Simulation summary

Within DFT-PBEsol, Sc3InAlN5 [No. 107] (+2% biaxial strain in the (110) plane) is found to have a mean atomic volume of 11.3 A^3/atom.
Ti4HfCN4 [No. 160] (-0.75% biaxial strain in the (0001) plane) was studied in PET-OMAD-S (machine-learned potential), where its mean atomic volume equals 9.8 A^3/atom.
When NiS (R3m) is measured, the volume is 13.96 Å³/atom (diffraction). Within DFT-PBE, nickel(II) sulfide [No. 131] is found to have a mean atomic volume of 16.0 A^3/atom.
As measured, unstrained AgAl (R-3m) has a volume of 17.18 Å³/atom (diffraction). AgAl [P-6m2] (+1.6% biaxial strain in the (0001) plane) was studied in r²SCAN+D3(BJ), where its mean atomic volume equals 16.5 A^3/atom.
Ba2ZrTiO6 [No. 225] (at 5 GPa) was studied in rigid-ion Morse (force field), where its mean atomic volume equals 13.3 A^3/atom.
Within DFT (LDA), Hg7S6Se [No. 160] is found to have a mean atomic volume of 25.3 A^3/atom.
aluminum antimonate [No. 154] was studied in DFT-PBE, where its mean atomic volume equals 16.4 A^3/atom.
LiMgH2 [No. 123] was studied in LAK, where its mean atomic volume equals 12.2 A^3/atom.